{"compound": "AgScO2", "space_group": "P6_3/mmc", "lab value": "AgScO2 (R-3m): optical gap 3.8 eV (powder, diffuse reflectance)", "method": "PBE", "theoretical band gap [eV]": 2.17}
{"compound": "TiS2", "space_group": "Pbcn", "lab value": "TiS2 (C2/m): volume 39.12 Å³/atom (diffraction)", "method": "PBE", "volume [Å³ per atom]": 19.3}
{"compound": "Nb3VS6", "space_group": "P6322", "method": "r²SCAN+rVV10", "remark": "the magnetic order is undecided", "largest atomic moment [μB]": 1.76, "magnetisation [T]": 0.00, "size of the spin polarisation at Fermi level [%]": 0.0, "lead of parallel spins over the best other order [meV per magnetic atom]": -4}
{"compound": "MgV3O4", "space_group": "R3m", "method": "r²SCAN+U", "formation energy [eV per atom]": -2.33}
{"compound": "BaCrSi2O6", "space_group": "P4/mmm", "method": "r²SCAN+U", "formation energy [eV per atom]": -2.99}
{"compound": "KMgI3", "space_group": "P6_3/mmc", "method": "r²SCAN+rVV10", "magnetic moment [μB per atom]": 0.00}
{"compound": "SrCa2Bi2", "space_group": "P-3m1", "method": "an optimally tuned hybrid (PBE-based, with a spin-orbit correction)", "theoretical excess of the least direct gap over the band gap, by the optimally tuned hybrid [eV]": 0.00}
{"compound": "ScMoN2", "space_group": "P6_3/mmc", "method": "r²SCAN", "bulk modulus [GPa]": 281}
{"compound": "U7N6Te4", "space_group": "I4/mmm", "method": "PBE", "formation energy [eV per atom]": -1.21}
{"compound": "MnVO3F3", "space_group": "P1", "method": "PBEsol", "theoretical least direct gap [eV]": 1.12}
{"compound": "CaHg2Al2", "space_group": "I4/mmm", "system": "non-spin-polarized", "method": "r²SCAN", "formation energy [eV per atom]": -0.32}
{"compound": "Ra2YPaO6", "space_group": "C2/m", "method": "r²SCAN", "theoretical band gap [eV]": 3.87}